compound  symmetry  case  functional  remark  result  measured
Ti3TaN  Pm-3m  -  r2SCAN  without LO-TO splitting  maximum zone-center phonon frequency (no LO-TO splitting) 578 1/cm  -
MgHgS2  P-4m2  -  PBEsol  doubtful  minimum optical phonon frequency ω_min at the Γ point (imaginary modes negative) 58.18 1/cm; mean clamped-ion dielectric constant 6.486; zero-frequency electronic refractive index (directional average) 2.547  -
half-Heusler HfRhAs  F-43m  -  r2SCAN  -  highest zone-center phonon frequency of the computed cell 214.3 1/cm  -
LiHfIrGe  F-43m  +4.5% shear strain between [001] and [110]  LDA  -  calculated band gap 1.10 eV  -
CaLuSe2  R-3m  -  r2SCAN  -  ρλ figure of merit for basal-plane transport 15.62 10⁻¹⁶ Ω m²; ρλ along the c-axis 24.52 10⁻¹⁶ Ω m²  -
Pb2SnS2Se  P3m1  -  HSEsol  doubtful: the gap is so narrow that the bands may be inverted  direction-averaged hole mass m_h (harmonic mean) 0.098 m_e  -
RuNi  P-3m1  -  HSE06  -  calculated band gap 0.00 eV  -
Sr2Au3Sn  R-3m  -  r2SCAN  -  ρλ along the c-axis 11.19 10⁻¹⁶ Ω m²  -
Ga2SeS  R3m  -1% uniaxial strain along [1-100]  SevenNet-l3i5+D3(BJ) (machine-learned potential)  without LO-TO splitting  maximum zone-center phonon frequency (no LO-TO splitting) 316 1/cm  unstrained GaSe0.5S0.5 (alloy, layered hexagonal, P63/mmc): highest zone-centre phonon 340 cm⁻¹ (Raman spectroscopy)
MgAl2B2O7  R32  -  r2SCAN  -  minimum optical phonon frequency ω_min at the Γ point (imaginary modes negative) 55.31 1/cm; average lattice thermal conductivity at room temperature 6.856 W/mK; κ_L (⊥ c, 300 K) 6.296 W/mK; c-axis phonon thermal conductivity κ_ph at room temperature 7.978 W/mK; κ_l,avg (300 K, no isotope scattering) 6.878 W/mK  -
AlZr3Ti2  P4/mmm  -  PET-OMat-S (machine-learned potential)  -  VRH shear modulus G 33.59 GPa; VRH Young's modulus 89.75 GPa; c11 133.8 GPa; c12 63.90 GPa; c13 79.50 GPa; c33 109.0 GPa  -
HfTiIr4Zn2  P4/mmm  -  r2SCAN  -  a 4.362 Å; c-axis length 6.191 Å; ρ_calc 15.87 g/cc; mean NN distance 2.658 Å  -
CuFePtNi3  P4mm  -  r2SCAN  -  electronic DOS in a window of about ±0.4 eV centered on the Fermi energy 0.891 states/eV per atom; spin polarization ratio near the Fermi energy -61.55 %; highest zone-center phonon frequency of the computed cell 282.6 1/cm; largest atomic spin magnetic moment 3.148 Bohr magnetons  -
Ag3Al2GaO6  C2/m  -  PBEsol  -  bulk elastic modulus 166 GPa  -
Na2ZnSnS4  I-42m  -  PET-OMAD-S+D3(BJ) (machine-learned potential)  -  mean atomic volume 23.6 Å³ per atom  -
Fr2NaAlF6  Fm-3m  -  r2SCAN  -  conduction-band effective mass 0.41 m_e  -
Hf2PdSi2  Immm  -  LDA  -  mean atomic volume 15.9 Å³ per atom  -
Hf2GaP  P63/mmc  -  HSE06  -  minimum optical phonon frequency ω_min at the Γ point (imaginary modes negative) 63.06 1/cm  -
TiZrSSe3  P3m1  on the lattice of TiMoSSe3  r2SCAN+D3(BJ)  -  electronic DOS in a window of about ±0.2 eV centered on the Fermi energy 0.199 states/eV per atom  -
Ta3WMo2  P4/mmm  -  PET-OMat-S (machine-learned potential)  without LO-TO splitting  maximum zone-center phonon frequency (no LO-TO splitting) 219 1/cm  -
Sb3P  P-1  -  r2SCAN+D3(BJ)  -  electronic DOS in a window of about ±0.2 eV centered on the Fermi energy 0.043 states/eV per atom  -
HfTaC2  R-3m  -  HSE06  -  mean atomic volume 11.7 Å³ per atom  -
TaNbRu3Co3  P4mm  -  r2SCAN  -  mean atomic volume 13.2 Å³ per atom  -
cubic antiperovskite Ca3GeO  Pm-3m  +1.5% uniaxial strain along [001], other dimensions held  PET-OMat-S (machine-learned potential)  without LO-TO splitting  maximum zone-center phonon frequency (no LO-TO splitting) 323 1/cm  -
RbLaPbF6  P3  -  r2SCAN  -  minimum optical phonon frequency ω_min at the Γ point (imaginary modes negative) 29.10 1/cm; mean clamped-ion dielectric constant 2.758; zero-frequency electronic refractive index (directional average) 1.661; optical birefringence (extraordinary minus ordinary) 0.027  -
Si3GeSn2  I-4m2  +2% biaxial strain in the (001) plane  PET-OMAD-S (machine-learned potential)  -  mean atomic volume 25.4 Å³ per atom  -
Ti3Pb  Cmcm  -  HSE06  -  mean atomic volume 18.2 Å³ per atom  -
MoSnO4  P213  -  PBEsol  -  mean atomic volume 16.0 Å³ per atom  -
SrPt3Cu2  P6/mmm  -  PBEsol  -  formation energy -0.49 eV atom⁻¹  -
CsRb2KAu2Bi2  Pm  -  PBEsol  -  polycrystalline transverse sound velocity 0.965 km/s; elastic Debye temperature θ_D 95.54 K  -
PoSe2  C2/m  -  r2SCAN+D3(BJ)  -  a 7.011 Å; unit-cell edge length b 4.053 Å; c-axis length 12.66 Å; ρ_calc 6.891 g/cc; mean NN distance 2.882 Å; average nearest-neighbor distance around Po (CN = 6) 2.882 Å  -
rutile GeO2  P42/mnm  -2.25% biaxial strain in the (110) plane  HSE06  -  calculated band gap 4.36 eV  unstrained GeO2 (rutile, P42/mnm): band gap 4.68 eV